Calculations on SrMgTi2O6 (Fm-3m) with DFT-PBEsol yield an electron effective mass of 0.55 m0.
With PET-OMat-S (machine-learned potential), we obtain for Ge2SbScTe2 (P4mm, No. 99) a mean atomic volume of 24.4 A^3/atom.
With r²SCAN+rVV10, we obtain for marcasite-type P2Ru a K0 of 206 GPa.
With HSE06@PBE, we obtain for Hf2S3Se5Zr2 (P3m1, No. 156) (under biaxial strain of +2% in the (0001) plane) a calculated minimum direct band gap of 2.043 eV.
With PBE+D3(BJ), we obtain for MoSe2Te2W (P3m1, No. 156) (+2.25% biaxial strain in (0001), no Poisson relaxation) an orientationally averaged effective hole mass (harmonic average) of 0.914 m0, an E_strain of 12.61 meV/atom and a direction-averaged in-plane stress σip (positive for tension) of 4.016 GPa.
Calculations on Bi2GeTe4 (I-4m2, No. 119) with DFT-PBE yield a mean atomic volume of 34.0 A^3/atom. Experiment gives Bi2GeTe4 (R-3m) a volume of 29.61 Å³/atom (diffraction).
With DFT-PBE, we obtain for MnVZr (Imma, No. 74) a D(E) averaged from about 0.2 eV below to about 0.2 eV above EF of 0.826 states/eV per atom.
With DFT-HSE06, we obtain for a 2D sheet of ClCrO (ε_biax = +2.4% in plane) a total magnetic moment per atom of 1.00 μB per atom.
Calculations on Hg2SSe (P3m1, No. 156) (+1.5% strain along [0001], no Poisson relaxation) with DFT-PBE yield an average nearest-neighbor distance of 2.642 angstrom, a minimum first-shell coordination distance d_min of Hg of 2.616 angstrom and a longest Hg–neighbour distance in the first coordination sphere of 2.738 angstrom.
With r²SCAN+rVV10, we obtain for NV (P63/mmc, No. 194) a mean atomic volume of 8.6 A^3/atom. Measurements on NV (Fm-3m) find a volume of 8.79 Å³/atom (diffraction).
With WC, we obtain for CuPt-ordered AlAs2Ga (R3m, No. 160) a calculated minimum direct band gap of 0.561 eV.
With DFT-r2SCAN, we obtain for NbO4Ti (Pmma, No. 51) (under uniaxial strain of -1.5% in the [010] direction) a unit-cell edge length a of 3.888 angstrom, a length of lattice vector b of 6.056 angstrom, a lattice parameter c of 9.229 angstrom, a density ρ of 3.130 g/cm^3, an average nearest-neighbor distance of 1.892 angstrom and a minimum first-shell coordination distance d_min of Nb of 1.844 angstrom.
Calculations on AlW2Zn (P4/mmm, No. 123) with DFT-PBEsol yield a density ρ of 12.83 g/cm^3, an average nearest-neighbor distance of 2.668 angstrom, a unit-cell edge length a of 2.668 angstrom, a lattice parameter c of 8.366 angstrom and an average nearest-neighbor distance at the 12-coordinate W site of 2.767 angstrom.
With DFT-PBEsol, we obtain for L21 GaMnNi2 (under uniaxial strain of +0.75% in the [111] direction) a mean atomic volume of 11.7 A^3/atom.
With DFT-HSE06, we obtain for a 2D sheet of Se2Zr (in the unit cell of PtSe2) an E_vac − E_CBM of 4.98 eV.
With DFT (LDA), we obtain for GeNb (Fm-3m, No. 225) a mean atomic volume of 17.1 A^3/atom.
Calculations on SiSn (P3m1, No. 156) with DFT-PBEsol yield a D(E) averaged from about 0.2 eV below to about 0.2 eV above EF of 0.181 states/eV per atom.
With WC, we obtain for Si8Ta3Ti (C222, No. 21) (under uniaxial strain of +2.4% in the [010] direction) a mean atomic volume of 14.4 A^3/atom.
With DFT-PBEsol, we obtain for a 2D sheet of PtS8Sn2V (ε_biax = +1.6% in plane) a calculated band gap Eg of 0.00 eV.
With DFT-PBE, we obtain for GeO4Sn (P21/c, No. 14) (under biaxial strain of +1.6% in the (001) plane) a longest Sn–neighbour distance in the first coordination sphere of 2.103 angstrom and a strain component in the direction normal to (001) of -1.062 %.
With DFT-PBE, we obtain for LaNi2Si3 (P6/mmm, No. 191) a D(E) averaged from about 0.2 eV below to about 0.2 eV above EF of 0.468 states/eV per atom.
With DFT-r2SCAN, we obtain for CaNi2B2O6 (I-42m) a maximum site-projected spin moment of 1.650 Bohr magnetons.
With PBE+D3, we obtain for Li3SbTe4 (Pmm2, No. 25) (remark: doubtful: it includes the strain energy of another functional's geometry) a ΔE relative to the I-42m configuration of 96.77 meV/atom.
With DFT-PBE, we obtain for GeHf2Mn4Si3 (Pma2, No. 28) a maximum site-projected spin moment of 2.040 Bohr magnetons.
With DFT-r2SCAN, we obtain for Hf3Cu4Ga2 (P-62m) a D(E) averaged from about 0.2 eV below to about 0.2 eV above EF of 0.452 states/eV per atom.
Calculations on Co4GeSi3 (R3, No. 146) (under uniaxial strain of -1% in the [11-20] direction) with GFN1-xTB (tight binding) yield an E_strain of 0.716 meV/atom and a stress along the uniaxial loading direction (positive for tension) of -2.022 GPa.
Calculations on wurtzite GaN (P63mc, No. 186) (under biaxial strain of +1.5% in the (0001) plane) with DFT-PBEsol yield a mean atomic volume of 11.6 A^3/atom. Experimentally, unstrained GaN (P63mc) has a volume of 11.52 Å³/atom (diffraction).
Calculations on O6Pb2RuZr (P4/mmm, No. 123) with DFT-r2SCAN yield a D(E) averaged from about 0.2 eV below to about 0.2 eV above EF of 0.233 states/eV per atom, a spin polarisation near the Fermi level of -87.39 % and a maximum site-projected spin moment of 1.550 Bohr magnetons.
With PBE+U, we obtain for Al2Eu5Sb6 (Pbam, No. 55) an E_form of -0.81 eV atom⁻¹.
Calculations on WMoO6 (P4/mmm) with PET-MAD-S 1.6 (machine-learned potential) yield an elastic modulus C44 of 63.24 GPa, a Poisson's ratio (Voigt–Reuss–Hill average) of 0.275, a longitudinal sound velocity vl (polycrystalline) of 8.091 km s⁻¹, a transverse elastic wave velocity in the polycrystal of 4.509 km s⁻¹ and an elastic Debye temperature θD of 625.5 K.
Calculations on HfPtS4 (P2/m, No. 10) (under uniaxial strain of +1.6% in the [001] direction) with rev-vdW-DF2 (remark: doubtful) yield an orientationally averaged effective hole mass (harmonic average) of 0.648 m0.
Calculations on Tb2Mn14Ga3C2 (P-1) with DFT-PBE yield a mean atomic volume of 13.1 A^3/atom.